{"formula": "CdTe2Zn", "sg": "P3m1, trigonal", "case": "-1% biaxial strain parallel to (0001)", "xc": "DFT-PBE", "mh* (harmonic average over directions) [m_0]": 0.179, "strain energy Es [meV atom⁻¹]": 1.855, "mean in-plane stress σ∥ (positive = tensile) [GPa]": -0.783}
{"formula": "GeSn2Te3", "sg": "P-3m1, trigonal", "case": "under +2.4% shear between [1-100] and [0001]", "xc": "optB88-vdW", "strain energy Es [meV atom⁻¹]": 2.520, "shear stress σs [GPa]": 1.043}
{"formula": "rock-salt lithium chloride", "xc": "DFT (LDA)", "remark": "doubtful", "mh* (harmonic average over directions) [m_0]": 1.128}
{"formula": "PbSnO3 (lead metastannate)", "sg": "Pm-3m, cubic", "case": "in the PbTiO3 lattice", "xc": "HSEsol", "computed Eg [eV]": 3.93, "lab value": "unstrained PbSnO3 (Fd-3m): band gap 2.8 eV (powder, UV-vis diffuse reflectance)"}
{"formula": "MgO3Zn2", "sg": "P3m1, trigonal", "case": "+0.75% biaxial strain parallel to (0001)", "xc": "DFT-PBEsol", "strain energy Es [meV atom⁻¹]": 0.785, "mean in-plane stress σ∥ (positive = tensile) [GPa]": 1.533}
{"formula": "Hf2NbS8Zr", "sg": "P-3m1, trigonal", "case": "-1% biaxial strain parallel to (0001)", "xc": "PBE+D3(BJ)", "average DOS within approximately ±0.4 eV of the Fermi level [states/eV per atom]": 0.208, "strain energy Es [meV atom⁻¹]": 2.449, "mean in-plane stress σ∥ (positive = tensile) [GPa]": -1.789}
{"formula": "Al3As5In2", "sg": "R3m, rhombohedral", "xc": "LAK", "average volume per atom [Å^3/atom]": 26.0}
{"formula": "rutile NiF2", "sg": "P42/mnm", "case": "+0.8% uniaxial strain along [110]", "xc": "PBEsol+U", "maximum site-projected spin moment [μ_B]": 1.823, "lab value": "unstrained NiF2 (rutile, P42/mnm): ordered moment 1.99 μB (powder, for Ni, neutron diffraction)"}
{"formula": "C2MoZr", "sg": "R-3m, rhombohedral", "xc": "PET-OMAD-S (machine-learned potential)", "ΔEf [eV atom⁻¹]": -0.49}
{"formula": "Al5As7Ga2", "sg": "C2, monoclinic", "case": "C2-type order, 48% pairs of dissimilar atoms", "xc": "DFT-PBE", "mh* (harmonic average over directions) [m_0]": 0.201}
{"formula": "cubic SrZrO3", "sg": "Pm-3m", "xc": "HSE06@PBE", "computed Eg [eV]": 5.25}
{"formula": "Li2ScTa", "sg": "Pmm2, orthorhombic", "xc": "DFT (LDA)", "longest Ta–X distance (X = first-shell neighbor) [Å]": 3.087}